Task: estimate the SevenNet-0 (machine-learned potential) result for Mo4HfSiN2 (P-6m2).
Answer: volume 13.7 Å³/atom

Task: estimate the SevenNet-0 (machine-learned potential) result for MoAu3 (I4/mmm, tetragonal).
Answer: volume 17.4 Å³/atom

Task: estimate the DFT (LDA) result for VPtSe2Te2 (Cm, monoclinic) (spins 120° spiral).
Answer: magnetic moment 0.00 μB/atom

Task: estimate the r2SCAN+rVV10 result for Y3Se4 (R-3m, rhombohedral).
Answer: elastic constant C33 47.53 GPa, elastic constant C44 11.44 GPa and Poisson's ratio (Hill average) 0.275

Q: What does SevenNet-0 (machine-learned potential) give for FeIrAs (P-62m, hexagonal)?
A: The volume is 14.7 Å³/atom.

Task: estimate the DFT (r2SCAN) result for LaAg3Sb2 (P-3m1, trigonal) (+1.12% shear strain between [1-100] and [11-20]).
Answer: mean distance to the nearest neighbour 2.907 Å, shortest distance from La to its first shell of neighbours 3.251 Å and longest distance from La to its first shell of neighbours 3.274 Å

Q: What does MACE-MPA-0 (machine-learned potential) give for V6MnCo (Cmmm, orthorhombic) (Cmmm order)?
A: The shear modulus (Hill average) is 59.48 GPa, the Young's modulus (Hill average) is 162.7 GPa, the highest zone-centre vibration of the computed cell is 267.1 cm⁻¹, the energy relative to the P4/mmm order is 2.579 meV/atom, the Poisson's ratio (Hill average) is 0.368 and the longitudinal speed of sound in a polycrystal is 6.428 km/s.

Task: estimate the DFT (LDA) result for Cd3Be2Se5 (Imm2, orthorhombic).
Answer: hole mass (harmonic mean over directions) 0.618 m_e

Q: What does DFT (r2SCAN) give for MgCu2TiTe4 (Amm2, orthorhombic)?
A: The volume is 28.8 Å³/atom.

Task: estimate the HSE06+D3(BJ) result for C10H4Cl5NO2S (P-1, triclinic) (-3% uniaxial strain along [001]).
Answer: calculated band gap 3.24 eV

Task: estimate the DFT (PBEsol) result for InNiF6 (R-3, rhombohedral) (spins alternating (0001) planes).
Answer: calculated band gap 0.00 eV

Task: estimate the HISS result for MgCd2Ni2O5 (Cm).
Answer: magnetic moment 0.20 μB/atom

Task: estimate the DFT (PBEsol) result for MoNi2Ag (P4/mmm, tetragonal).
Answer: density of states within about 0.2 eV of the Fermi level 0.685 states/eV per atom and mean Fermi velocity 4.354 10⁵ m/s

Task: estimate the mBJ result for YCuSTe (P21/c, monoclinic) (+0.75% shear strain between [010] and [100]).
Answer: calculated band gap 0.81 eV

Q: What does SevenNet-0 (machine-learned potential) give for SmCoSi (P4/nmm, tetragonal) (at 3 GPa)?
A: The volume is 17.5 Å³/atom.

Q: What does PET-OMat-S (machine-learned potential) give for ZrSb (P213)?
A: The volume is 22.9 Å³/atom.

Task: estimate the PBEsol+DMFT result for Hf3NbCN3 (Amm2, orthorhombic) (-1% biaxial strain in the (001) plane).
Answer: largest lasting moment of a d shell in the paramagnet 0.124 μB, largest instantaneous moment of a d shell 1.628 μB and mass enhancement of the quasiparticles 1.066

Task: estimate the hybrid DFT (HSE06) result for ScAl3N4 (R3m) (-1.5% biaxial strain in the (11-20) plane).
Answer: lattice constant c 30.97 Å, density 3.391 g/cm³, mean distance to the nearest neighbour 1.892 Å, shortest distance from Sc to its first shell of neighbours 1.994 Å, longest distance from Sc to its first shell of neighbours 2.114 Å and strain normal to the (11-20) plane 0.999 %

Q: What does DFT (PBEsol) give for InNbH5 (Imma, orthorhombic)?
A: The calculated band gap is 0.00 eV.

Q: What does DFT (PBEsol) give for Ru3Ga (Fm-3m, cubic) (on the lattice of Co3Ga)?
A: The density of states within about 0.2 eV of the Fermi level is 0.986 states/eV per atom and the mean Fermi velocity is 2.392 10⁵ m/s.

Task: estimate the WC result for CaO (Pm-3m, cubic) (at 4 GPa) (remark: doubtful: the pseudopotential, basis or grid may have caused an error).
Answer: electron effective mass 0.57 m_e
Experiment gives CaO (phase not stated) at ambient pressure an electron mass of 0.5 m_e (700 K, Hall mobility).

Task: estimate the DFT (r2SCAN) result for Ca4Ag3Ge (R-3m, rhombohedral) (-0.8% uniaxial strain along [11-20]).
Answer: volume 24.5 Å³/atom

Task: estimate the PET-OMat-S (machine-learned potential) result for In2Ni3As (R-3m, rhombohedral).
Answer: bulk modulus 113 GPa

Task: estimate the MACE-MPA-0 (machine-learned potential) result for Ru3Co3Ni (I4mm, tetragonal).
Answer: formation energy 0.17 eV/atom

Task: estimate the DD-RSH-CAM result for BaSF (C2/m, monoclinic).
Answer: calculated band gap 4.79 eV
As measured, BaSF (C2/m) has a band gap of 2.7 eV (optical reflectance).

Task: estimate the DFT (LDA) result for BaAgNaSe2 (Cmme, orthorhombic).
Answer: electron effective mass 0.14 m_e

Task: estimate the SCAN result for Pb2MnNSb (P4/mmm, tetragonal) (remark: not the ground state).
Answer: magnetic moment 0.85 μB/atom

Q: What does rev-vdW-DF2 give for ordered Sn0.5Ge0.5S0.5Se0.5 (P21/m, monoclinic) (+1% biaxial strain in the (001) plane)?
A: The calculated band gap is 0.94 eV.

Task: estimate the MACE-MPA-0 (machine-learned potential) result for FePtPdNi (Pmm2, orthorhombic) (-1.2% biaxial strain in the (100) plane).
Answer: volume 13.6 Å³/atom

Q: What does DFT (r2SCAN) give for BaSrLaFeO6 (F-43m) (remark: not the ground state)?
A: The largest spin moment on one atom is 2.658 μB.

Task: estimate the rVV10 result for C9H9ClN2O2 (P-1, triclinic) (+2.4% biaxial strain in the (001) plane).
Answer: volume 9.9 Å³/atom
Measurements on unstrained C9H9ClN2O2 (P-1) find a volume of 10.20 Å³/atom (298 K, diffraction).

Task: estimate the hybrid DFT (HSE06) result for InAl3N2As2 (R3m) (remark: doubtful: it includes the strain energy of another functional's geometry).
Answer: formation energy -0.44 eV/atom